DFT results

formula, symmetry, system, functional, remark, result, lab value
K2AgVSe4, "Fddd, No. 70", -, r2SCAN+rVV10, -, D_calc 4.10 g/cc; crystal binding energy relative to isolated atoms 3.58 eV/atom, -
trisodium arsenide (Na3As), "P63cm, No. 185", -, HSEsol, -, calculated smallest direct gap 0.72 eV; D_calc 2.45 g/cc; formation energy with respect to competing phases -230 meV/atom, "Na3As (hexagonal, P63/mmc): density = 2.328 g/cm³"
tetragonal diplatinum silicide, -, compare: elements, PBE, -, PBE-optimized volume 15.80 Å³ per atom; formation energy ΔEf at the Perdew–Burke–Ernzerhof level -0.717 eV/atom, "volume = 15.49 Å³/atom (diffraction), formation enthalpy = -190 kJ/mol, or -0.64 eV/atom (298.15 K, calorimetry)"
Co4AsP3, "Pm, No. 6", -, r2SCAN, -, D_calc 7.10 g/cc; formation energy with respect to competing phases 43 meV/atom; crystal binding energy relative to isolated atoms 4.40 eV/atom; total density of states (TDOS) at EF 0.30 per eV per atom, -
Tl2GeBr6, "Fm-3m, No. 225", -, r2SCAN+rVV10, -, D_calc 6.06 g/cc; formation energy with respect to competing phases 36 meV/atom; crystal binding energy relative to isolated atoms 2.72 eV/atom, -
Fe4BeP, "I422, No. 97", transition: Curie, "PBE linear response, Monte Carlo", -, TC (linear response) 977 K, -
Tl2In4O7, P-3, -, r2SCAN+rVV10, -, formation energy from the elements -1.55 eV/atom, -
BaGe2, P42/mmc, -, r2SCAN, -, D_calc 5.52 g/cc; formation energy with respect to competing phases 76 meV/atom; crystal binding energy relative to isolated atoms 3.82 eV/atom; total density of states (TDOS) at EF 0.34 per eV per atom, "BaGe2 (orthorhombic BaSi2 type, Pnma): density = 5.14 g/cm³"
Sr2Cr3As2O2, "I4/mmm, No. 139", -, r2SCAN, -, D_calc 5.57 g/cc; crystal binding energy relative to isolated atoms 4.39 eV/atom; total density of states (TDOS) at EF 0.37 per eV per atom, -
Ba2FeWO6, "I4/mmm, No. 139", -, r2SCAN+U, -, D_calc 7.38 g/cc, -
Mg3Zr5Rh2Cd2, "F-43m, No. 216", -, r2SCAN, -, D_calc 6.28 g/cc; formation energy with respect to competing phases -12 meV/atom; crystal binding energy relative to isolated atoms 4.25 eV/atom; total density of states (TDOS) at EF 0.59 per eV per atom, -
FeF3, I4/mmm, -, r2SCAN+U, -, formation energy from the elements -2.63 eV/atom, "FeF3 (trigonal, R-3c): formation enthalpy = -1042 kJ/mol"
CsKBe2O3, "Cm, No. 8", -, r2SCAN+rVV10, -, V/N 16.3 Å³ per atom, -
CsMnPdF6, "P41, No. 76", -, r2SCAN+rVV10, -, calculated smallest direct gap 1.14 eV, -
coesite-type beryllium difluoride, -, -, HSE06, -, calculated energy band gap 10.81 eV, -
hexagonal caesium magnesium chloride, "P63/mmc, No. 194", -, r2SCAN, -, calculated energy band gap 6.09 eV, band gap = 8.5 eV
VRh3Ge4, Pm, -, r2SCAN, -, V/N 15.2 Å³ per atom, -
IrP3H6, "P-31m, No. 162", -, r2SCAN, -, total magnetic moment per atom 0.00 μB per atom, -
CeYCo6B4, "P6/mmm, No. 191", -, r2SCAN, -, V/N 10.8 Å³ per atom, -
Cs2SrF4, "I4/mmm, No. 139", compare: mixture, PBEsol against the same mixture, -, E(compound) − E(competing-phase mixture) in PBEsol 19 meV/atom, -
Al2Cr2S5, "P-3m1, No. 164", -, r2SCAN, -, formation energy from the elements -1.07 eV/atom, -
CuCr2Se3Cl, R-3m, -, r2SCAN+rVV10, -, D_calc 5.17 g/cc; formation energy with respect to competing phases 61 meV/atom; crystal binding energy relative to isolated atoms 3.81 eV/atom, -
MnU2O6, Immm, -, r2SCAN+U, -, D_calc 9.31 g/cc, -
TaIrBe, "P-62m, No. 189", -, "PBEsol, harmonic", -, "softest optical mode frequency at q = 0 in GGA-PBEsol (negative if unstable) 97 cm⁻¹; PBEsol wavenumber of the highest mode at q = 0 with no LO-TO correction 637 cm⁻¹; PBEsol frequency of the softest cell-doubling mode (negative values denote imaginary modes) -85 cm⁻¹; largest imaginary phonon frequency from PBEsol (shown as negative, 0 if none) -85 cm⁻¹; highest phonon frequency calculated with PBEsol 648 cm⁻¹", -
yavapaiite-type BaHf(PO4)2, -, -, DD-r2SCANH with spin-orbit coupling, -, lowest direct band-to-band transition energy minus band gap in DD-r2SCANH 0.10 eV, -
CsMn4SbP2, "P4mm, No. 99", -, r2SCAN+rVV10, -, D_calc 4.88 g/cc; formation energy with respect to competing phases 48 meV/atom; crystal binding energy relative to isolated atoms 3.61 eV/atom; total density of states (TDOS) at EF 0.08 per eV per atom, -
LuAuBe, "P63/mmc, No. 194", -, r2SCAN, -, V/N 17.9 Å³ per atom, -
Rb3CrCl5, C2/c, -, r2SCAN+U+rVV10, the magnetic order is undecided, total magnetic moment per atom 0.44 μB per atom, -
lanthanum magnesium titanate (La2MgTiO6), "R-3, No. 148", -, an optimally tuned hybrid with spin-orbit coupling, -, calculated energy band gap 5.44 eV, -
Mn3CuZn, I4mm, -, r2SCAN, -, V/N 13.7 Å³ per atom, -
GdAlSi, "P-6m2, No. 187", -, r2SCAN, -, largest site-resolved magnetic moment 7.12 μB; μ0M 0.00 T; spin polarization ratio at the Fermi energy (absolute value) 0.0 %; ferromagnetic stabilization energy relative to the lowest competing magnetic order -22 meV per magnetic atom, -
cubic perovskite RbMgF3, Pm-3m, -, r2SCAN, -, V/N 13.4 Å³ per atom, -